Calculations on monoclinic GaAlO₃ with PBEsol yield a compression modulus of 181 GPa.
Calculations on Ga₅N₄Sb [#160] with PBEsol yield a lowest zone-center optical phonon frequency (negative if imaginary) of 30.85 cm⁻¹.
With rVV10, we obtain for NbS₂IBr [#2] (at the lattice parameters of NbSe₂IBr) a calculated minimum vertical band gap of 1.271 eV.
With PET-MAD-S 1.6 (machine-learned potential), we obtain for PtRhTa [#194] a lowest zone-center optical phonon frequency (negative if imaginary) of 67.59 cm⁻¹.
Calculations on L12 AgPt₃ [#221] with HSEsol yield a mean atomic volume of 15.1 Å³/atom. Measurements on it find a volume of 14.83 Å³/atom (diffraction).
With PBEsol, we obtain for Al₂GaIn₂P₅ [#119] (+1.5% [110]/[001] shear strain) a static dielectric constant of 12.3.
Calculations on InNbTaC [#187] with PBEsol yield a bulk resistivity at room temperature of 20.0 micro-ohm cm.
Calculations on AuNiTe2 [R-3m] with AM05 yield a DOS within ~0.2 eV of EF of 0.615 states/eV per atom and a ⟨vF⟩ of 6.957 10⁵ m/s.
Calculations on Zn₃CdS₄ [#25] with r2SCAN yield a formation enthalpy of -0.94 eV per atom.
Calculations on MgCaK₂As₂ [#115] with BLYP yield a lowest zone-center optical phonon frequency (negative if imaginary) of 63.99 cm⁻¹.
Calculations on SnAgF₆ [#2] with MACE-MPA-0 (machine-learned potential) yield a lowest zone-center optical phonon frequency (negative if imaginary) of 72.09 cm⁻¹.
Calculations on ZnLi₂SiS₄ [#121] with WC yield a calculated minimum vertical band gap of 2.746 eV.
Calculations on GaFe₂B₂ [#10] with HSE06 yield a calculated VBM–CBM gap of 0.00 eV.
With PET-OMat-S (machine-learned potential), we obtain for IrBaTe [#187] a formation enthalpy of -0.65 eV per atom.
Calculations on tetragonal WCaO₄ (+1.12% [110]/[001] shear strain) with HISS yield a calculated VBM–CBM gap of 6.71 eV.
With r2SCAN, we obtain for GaIn₂Au₃O₆ [#12] a calculated minimum vertical band gap of 0.412 eV.